DFT-LDA run on SrPd2Ge2 (I4/mmm, #139) finished: volume = 19 Å³/atom
r2SCAN meta-GGA run on Sr2CdGeO5 (Pmm2, #25) finished: volume = 15 Å³/atom
DFT (PBEsol) run on HfWO5 (I4mm) finished: volume = 19 Å³/atom
DFT (PBE) run on Sc2TaNbN4 (P3m1, #156), ordered, space group P3m1, 30% unlike pairs finished: volume = 11 Å³/atom
r2SCAN meta-GGA run on In2GaP3 (Imm2, #44), -1.6% uniaxial strain parallel to [001] finished: volume = 24 Å³/atom
optB88-vdW run on AgNSe2 (Imm2, #44) finished: volume = 21 Å³/atom
PBE+D3 run on Sn (Pm-3m, #221) finished: volume = 30 Å³/atom; vs experimental value: Sn (I41/amd): volume = 27.05 Å³/atom (diffraction)
PET-OMAD-S (machine-learned potential) run on Mg2Cd4Se3Te3 (P3m1, #156) finished: volume = 31 Å³/atom
DFT (PBE) run on Sr2VNbO6 (P4/mmm, #123) finished: volume = 13 Å³/atom
PET-MAD-S 1.6 (machine-learned potential) run on hcp Y (P63/mmc), at 4.5 GPa finished: volume = 30 Å³/atom; vs experimental value: Y (P63/mmc) at ambient pressure: volume = 33.01 Å³/atom (diffraction)
r2SCAN meta-GGA run on rock-salt LiCl (Fm-3m, #225), -2% equibiaxial strain in (110) finished: volume = 16 Å³/atom; vs experimental value: unstrained LiCl (Fm-3m): volume = 17.00 Å³/atom (diffraction)
DFT (PBE) run on Co4HfZrSi4 (C2/m, #12), +0.75% uniaxial strain parallel to [001] finished: volume = 14 Å³/atom